First-principles data

optB88-vdW predicts that α-WB in I41/amd has a density of states within about 0.2 eV of the Fermi energy of 0.295 states/eV per atom.
PET-MAD-S 1.6 (machine-learned potential) predicts that Mg₆Si₂NF in Fm3̄m, cubic (+0.8% isotropic strain within the (111) plane) has a volume of 15.4 Å³/atom.
r²SCAN predicts that CrCu₃ in Pmmn, orthorhombic (remark: not the ground state) has a net spin moment of 0.96 μB per atom.
vdW-DF3-opt1 predicts that A15 V₃Ge in Pm3̄n, cubic (uniaxial [110] strain of +1.5%, laterally clamped) has a density of states within about 0.2 eV of the Fermi energy of 1.544 states/eV per atom, an E(ε) − E(0) of 1.680 meV per atom and an applied uniaxial stress (σ > 0 for tension) of 3.560 GPa.
MACE-MPA-0 (machine-learned potential) predicts that Ca₄AsSe₂Cl in I4/mmm, tetragonal has a volume of 26.6 Å³/atom.
r²SCAN gives Ta₃Ni in Pm3̄n, cubic a bulk modulus of 214 GPa.
HSE06 predicts that ordered In₀.₆Al₀.₃Ga₀.₁P in Pm, monoclinic (-3% isotropic strain within the (100) plane) has a theoretical direct band gap of 1.852 eV, a harmonic mean of the directional hole effective masses of 0.272 m0, an E(ε) − E(0) of 21.57 meV per atom and an average in-plane stress (tensile positive) of -5.054 GPa.
HSE06 predicts that CaIn2Sb in P4/mmm has a volume of 27.3 Å³/atom.
When C2H12N12O4 (C2/c) at ambient pressure is measured, the volume is 9.21 Å³/atom (173 K, diffraction). r2SCAN+D3(BJ) predicts that C2H12N12O4 in C2/c (at 1 GPa) has a volume of 8.6 Å³/atom.
In the lab, unstrained Ge2N2O (Cmc21) shows a volume of 13.68 Å³/atom (diffraction). PET-MAD-S 1.6 (machine-learned potential) predicts that Ge₂N₂O in Cmc2₁, orthorhombic (+0.75% [100] uniaxial strain) has a volume of 13.8 Å³/atom.
PET-OMat-S (machine-learned potential) gives Cr2Rh2CoNi in Pm an isotropic shear modulus μ (Hill approximation) of 102.0 GPa, a Young's modulus E in the Hill approximation of 262.1 GPa, a Poisson's ratio (Hill) of 0.285, a longitudinal wave speed cL in a polycrystal of 5.890 km/s, a polycrystalline shear wave velocity of 3.230 km/s and an elastic Debye temperature θD of 467.0 K.
r2SCAN0 predicts that LiVRuSi in F-43m has a theoretical direct band gap of 2.291 eV.